Calculated properties

Q: What does DFT-PBEsol give for SrZn2Ge2 (P4/nmm)?
A: The N(E) within ~0.2 eV of E_F is 0.244 states/eV per atom.

Q: What does MS0 give for intermetallic HfPdAu2 (Pmmn, #59)?
A: The N(E) within ~0.2 eV of E_F is 0.396 states/eV per atom.

Q: What does r2SCAN+rVV10 give for barium manganese cobalt phosphide (BaMnCoP2) (I-4m2, #119)?
A: The N(E) within ~0.2 eV of E_F is 0.539 states/eV per atom.

Task: estimate the DFT-PBEsol result for the (100) surface of SrMnGe (P4/nmm) (6.0 Å film).
Answer: N(E) within ~0.2 eV of E_F 0.882 states/eV per atom, spin polarization near the Fermi level 11.04 % and maximum site-projected spin moment 2.549 μ_B

Q: What does DFT-HSE06 give for a slab model of the (10-10) surface of intermetallic Y3Rh2Au3 (about 12 Å thick, orientation given in the ordered crystal's axes, with ruthenium in place of the outermost rhodium)?
A: The N(E) within ~0.2 eV of E_F is 0.361 states/eV per atom.

Q: What does WC give for the (010) face of intermetallic Mg8Au3Bi2 (Cmmm, #65) (21.9 Å slab)?
A: The N(E) within ~0.2 eV of E_F is 0.285 states/eV per atom.

Task: estimate the DFT-HSE06 result for intermetallic Au2Cu2Sn (P4/mbm, #127).
Answer: N(E) within ~0.2 eV of E_F 0.202 states/eV per atom

Task: estimate the DFT-HSE06 result for the (100) face of Ge2NSc2Ti2 (I4/mmm, #139) (8.0 Å slab).
Answer: N(E) within ~0.2 eV of E_F 0.538 states/eV per atom

Task: estimate the vdW-DF-cx result for a (110) film of Y2NiZn (about 10 Å thick, with Lu for the outermost Y).
Answer: N(E) within ~0.2 eV of E_F 0.662 states/eV per atom

Q: What does DFT-HSE06 give for the (11-20) surface of MgV4AlC2 (P-6m2) (5.8 Å film)?
A: The N(E) within ~0.2 eV of E_F is 0.399 states/eV per atom.

Q: What does WC give for the (110) face of intermetallic Au13Cu2 (P-1, #2) (7.9 Å slab)?
A: The N(E) within ~0.2 eV of E_F is 0.269 states/eV per atom.

Q: What does DFT-r2SCAN give for the (010) face of As3CuGe2 (Imm2, #44) (11.8 Å slab)?
A: The N(E) within ~0.2 eV of E_F is 0.171 states/eV per atom.

Q: What does DFT-PBEsol give for the (10-10) face of intermetallic SrAu2Cu (R-3m, #166) (7.7 Å slab) (remark: doubtful)?
A: The N(E) within ~0.2 eV of E_F is 0.304 states/eV per atom.

Q: What does mBEEF give for the (110) surface of L10 FeNi (P4/mmm) (8.7 Å film)?
A: The N(E) within ~0.2 eV of E_F is 0.777 states/eV per atom, the spin polarization near the Fermi level is -62.31 % and the maximum site-projected spin moment is 3.103 μ_B.

Task: estimate the DFT-r2SCAN result for the (100) face of PSU (P4/nmm, #129) (11.1 Å slab).
Answer: N(E) within ~0.2 eV of E_F 0.682 states/eV per atom, spin polarization near the Fermi level 85.01 % and maximum site-projected spin moment 2.328 μ_B

Q: What does DFT-r2SCAN give for intermetallic Mo4Cr (I4/m, #87)?
A: The N(E) within ~0.2 eV of E_F is 0.620 states/eV per atom.

Q: What does DFT-r2SCAN give for the (110) face of intermetallic La5Cu4Zn (P4/mmm, #123) (10.2 Å slab)?
A: The N(E) within ~0.2 eV of E_F is 0.962 states/eV per atom.

Task: estimate the HISS+SOC result for a slab model of the (110) surface of intermetallic TaAu2Cu (~8 Å thick, outermost Au replaced by Ag).
Answer: N(E) within ~0.2 eV of E_F 0.522 states/eV per atom

Task: estimate the DFT-PBEsol result for the (001) face of ruthenium bismuth oxide (RuBiO4) (P2_1/c, #14) (11.0 Å slab).
Answer: N(E) within ~0.2 eV of E_F 0.507 states/eV per atom

Task: estimate the DFT-HSE06 result for the (0001) face of intermetallic AuAl (P6_3/mcm, #193) (9.5 Å slab).
Answer: N(E) within ~0.2 eV of E_F 0.254 states/eV per atom

Q: What does rVV10 give for the (100) face of intermetallic CaGa2Al2 (P4/nmm, #129) (8.6 Å slab)?
A: The N(E) within ~0.2 eV of E_F is 0.410 states/eV per atom.

Task: estimate the DFT-PBEsol result for the (110) face of intermetallic MnCo4Pd (P2/m, #10) (8.9 Å slab).
Answer: N(E) within ~0.2 eV of E_F 0.987 states/eV per atom, spin polarization near the Fermi level -58.86 % and maximum site-projected spin moment 3.759 μ_B

Task: estimate the DFT-r2SCAN result for the (110) face of intermetallic Sc2FeIn (P4/mmm, #123) (6.7 Å slab).
Answer: N(E) within ~0.2 eV of E_F 0.940 states/eV per atom, spin polarization near the Fermi level -35.35 % and maximum site-projected spin moment 2.866 μ_B

Q: What does r2SCAN-L give for titanium tantalum silicide (Ti2TaSi6) (C222, #21)?
A: The N(E) within ~0.2 eV of E_F is 0.295 states/eV per atom.

Q: What does DFT (LDA) give for a slab model of the (100) surface of intermetallic SrAuBi2 (≈7-Å-thick layer, indices in the ordered crystal's lattice basis) (remark: doubtful)?
A: The N(E) within ~0.2 eV of E_F is 0.604 states/eV per atom.

Q: What does DFT (LDA) give for the (110) face of L21 GaNi2Ta (10.4 Å slab)?
A: The N(E) within ~0.2 eV of E_F is 0.698 states/eV per atom.

Q: What does DFT-PBEsol give for the (110) face of intermetallic MoRh4 (I4/m, #87) (12.8 Å slab)?
A: The N(E) within ~0.2 eV of E_F is 1.220 states/eV per atom.

Q: What does DFT-PBEsol give for the (10-11) face of intermetallic MnPt2Al4 (R-3m, #166) (10.8 Å slab)?
A: The N(E) within ~0.2 eV of E_F is 0.532 states/eV per atom, the spin polarization near the Fermi level is -57.18 % and the maximum site-projected spin moment is 2.380 μ_B.

Task: estimate the optPBE-vdW result for the (11-20) face of intermetallic NiCu3Al3 (R3m, #160) (6.7 Å slab).
Answer: N(E) within ~0.2 eV of E_F 0.455 states/eV per atom

Q: What does vdW-DF give for intermetallic Mg2ScZn (P4mm, #99)?
A: The N(E) within ~0.2 eV of E_F is 0.806 states/eV per atom and the average Fermi velocity is 3.860 10⁵ m/s.

Task: estimate the DFT-r2SCAN result for beta-cobalt metal.
Answer: N(E) within ~0.2 eV of E_F 0.643 states/eV per atom, average Fermi velocity 5.466 10⁵ m/s, spin polarization near the Fermi level -60.52 %, maximum site-projected spin moment 1.958 μ_B and orbital moment m_orb of the most strongly magnetic element 0.070 μ_B
When Co (cubic close-packed (fcc), nanocrystalline, Fm-3m) is measured, the ordered moment is 1.8 μB (film, 21.6 nm, for Co, 300 K, SQUID magnetometry).

Q: What does r2SCAN+SOC give for C4MoSiW2 (P3m1, #156)?
A: The N(E) within ~0.2 eV of E_F is 0.450 states/eV per atom.